First-principles data

Compound & Space group & System & measured & Functional & Remark & Result \\
\hline
monoclinic Al$_7$GaP$_2$As$_6$ & Pm, monoclinic & +1% (100) biaxial strain & - & M06-2X & - & computed smallest direct gap 4.104 eV \\
trigonal CdS & P3m1, trigonal & - & CdS (wurtzite, zincblende): hole mass 0.8 m_e (300 K) & mBJ & - & hole mass (harmonic mean over directions) 0.599 m_e \\
monoclinic C$_6$H$_6$BrN & P2$_1$/m, monoclinic & - & - & rVV10 & - & electron effective mass 3.67 m_e \\
trigonal Sn$_7$Nb$_{10}$ & P-31m, trigonal & - & - & TM & - & formation energy -0.26 eV/atom \\
Hf3Zr3Ta2N2 & Fmmm & on the lattice of Zr3Ti3Ta2N2 & - & r²SCAN & - & density of states within about 0.2 eV of the Fermi level 0.573 states/eV per atom \\
orthorhombic La$_2$SbTe & Cmme, orthorhombic & - & - & GGA-PBEsol & - & lowest optical phonon at the zone centre (negative if imaginary) 46.74 cm⁻¹ \\
monoclinic Mn$_2$GeCl$_6$ & C2/m, monoclinic & - & - & HSE & - & largest spin moment on one atom 4.574 μB \\
gray As & R-3m & +1% uniaxial strain along [1-100] & - & r2SCAN+D3(BJ) & - & mean transverse strain -0.421 % \\
Pb2SiC & R3m & - & - & GGA-PBEsol & - & volume 21.2 Å³/atom \\
monoclinic NbTiVS$_6$ & Cm, monoclinic & - & - & DFT-LDA & doubtful: the smearing may have much effect on the result & magnetic moment 0.06 μB/atom \\
tetragonal AgK$_5$O$_2$Te & P4/mmm, tetragonal & - & - & GGA-PBEsol & - & bulk modulus 24 GPa \\
C34H26 & P-1 & - & - & DFT-LDA & - & computed smallest direct gap 1.867 eV \\
trigonal Al$_3$B$_5$P$_5$As$_3$ & P3m1, trigonal & - & - & mBEEF & - & volume 15.4 Å³/atom \\
tetragonal Ir$_2$MoHg & P4/mmm, tetragonal & - & - & PET-MAD-S 1.6 (machine-learned potential) & - & lowest optical phonon at the zone centre (negative if imaginary) 74.88 cm⁻¹ \\
tetragonal MgLi$_2$SiS$_4$ & I-4, tetragonal & -2% (001) biaxial strain & - & HSE & - & electron effective mass 0.47 m_e \\
Ca2Ta2O7 & Fd-3m & -0.8% uniaxial strain along [111] & - & r²SCAN & - & computed smallest direct gap 2.694 eV \\
rhombohedral Al$_3$AuNb$_2$ & R-3m, rhombohedral & - & - & N12 & - & formation energy -0.44 eV/atom \\
cubic Pt$_{12}$Fe$_3$Mn & Im-3m, cubic & - & - & GGA-PBEsol & not the ground state & volume 14.4 Å³/atom \\
tetragonal CoCu$_2$Pb$_2$O$_2$S$_2$ & I4/mmm, tetragonal & - & - & GGA-PBEsol & - & density 8.367 g/cm³; mean distance to the nearest neighbour 2.266 Å; lattice constant a 3.780 Å; lattice constant c 19.36 Å; mean distance from the Pb site to its 4 nearest neighbours 2.628 Å \\
tetragonal AgNiRhMo & P4mm, tetragonal & - & - & optPBE-vdW & doubtful: it includes the strain energy of another functional's geometry & formation energy 0.24 eV/atom \\
cubic VBaO$_3$ & Pm-3m, cubic & - & - & r2SCAN-L & - & magnetic moment 0.20 μB/atom \\
rhombohedral NaCl & R3m, rhombohedral & -3% (11-20) biaxial strain & unstrained NaCl (Fm-3m): volume 22.19 Å³/atom (diffraction) & r²SCAN & - & volume 28.6 Å³/atom \\
Ge2Mg2STe3 & P4/mmm & - & - & SevenNet-0 (machine-learned potential) & - & elastic constant C44 20.85 GPa; Poisson's ratio (Hill average) 0.256; longitudinal speed of sound in a polycrystal 4.267 km/s; transverse speed of sound in a polycrystal 2.443 km/s; elastic Debye temperature 274.6 K \\
MnFe3CoNi & Amm2 & - & - & GGA-PBEsol & - & density of states within about 0.2 eV of the Fermi level 1.484 states/eV per atom; spin polarisation near the Fermi level -10.84 %; largest spin moment on one atom 2.362 μB \\